Calculated properties

At the r2SCAN meta-GGA level, Co4Ga3Ge (Im-3m) shows an average volume per atom of 12 A^3/atom.
According to perturbation theory (r2SCAN), ordered ZnSe0.75S0.25 (I-42m) (temperature: 900, bands: hse06, carriers: electrons, doping: 19) has an ion-clamped dielectric constant passed to AMSET of 6.1.
At the r2SCAN+rVV10 level, orthorhombic lanthanum scandium oxide (Pnma) shows a calculated bandgap energy of 4.5 eV. As measured, it has a band gap of 6.0 eV (onset of optical conductivity).
At the r2SCAN+U level, PbFeO(BO3) (Pnma) shows a shear elastic modulus of 37 GPa and a Young's modulus E of 95 GPa.
According to r2SCAN meta-GGA, MgZn4S5 (P3m1) has a theoretical density of 3.67 g/cm3, a signed distance to the hull of all other phases (positive above) of 18 meV/atom and an energy of cohesion of 3.34 eV/atom.
At the r2SCAN+rVV10 level, the (211) facet of tausonite (strontium titanium oxide) shows a γ_surf of 1.5 J m⁻².
According to r2SCAN+rVV10, CaLaMg (P4/nmm) has a bulk modulus K of 25 GPa.
At the r2SCAN meta-GGA level, Zr6AlO (R-3) shows an average volume per atom of 20 A^3/atom.